formula	symmetry	case	experimental value	theory	remark	result
InSbO3	R3m	at 3 GPa	-	LDA	-	V/N 14.8 A^3/atom
AsLaO6Pt	#149	-	-	PBEsol	-	static ε_r 14.3
Br6SeTl2	#87	-	-	TASK	-	electron effective mass m* 0.67 m_0
Cd5SSe5Zn	#146	biaxial ε_∥ = +1%, (0001) plane	-	r2SCAN	without LO-TO splitting	highest Γ-point phonon frequency 265 cm⁻¹
B4Fe2Ni4PdPt	#38	-	-	MS1	doubtful: it includes the strain energy of another functional's geometry	formation enthalpy -0.13 eV/atom
KRbLaBiSe4	P2/m	-	-	vdW-DF3-opt1	doubtful	electron effective mass m* 0.29 m_0
wurtzite beryllium sulfide	-	-	-	PET-OMat-S (machine-learned potential)	without LO-TO splitting	highest Γ-point phonon frequency 605 cm⁻¹
Hf2PtS8Sn	#156	-	-	r²SCAN+rVV10	-	formation enthalpy -1.22 eV/atom
AlAsGa2Se3	#8	-	-	MS2	-	V/N 24.7 A^3/atom
Nb5Ni	#65	biaxial ε_∥ = -2%, (001) plane	unstrained Nb5Ni (Fd-3m): volume 16.44 Å³/atom (diffraction)	r2SCAN	-	V/N 16.5 A^3/atom
GaNi2Sc3	#123	-	-	PBEsol	-	formation enthalpy -0.55 eV/atom
Ba2Cu2In	#71	-	-	PBEsol	-	lowest optical phonon frequency at Γ (imaginary shown as negative) 68.42 cm⁻¹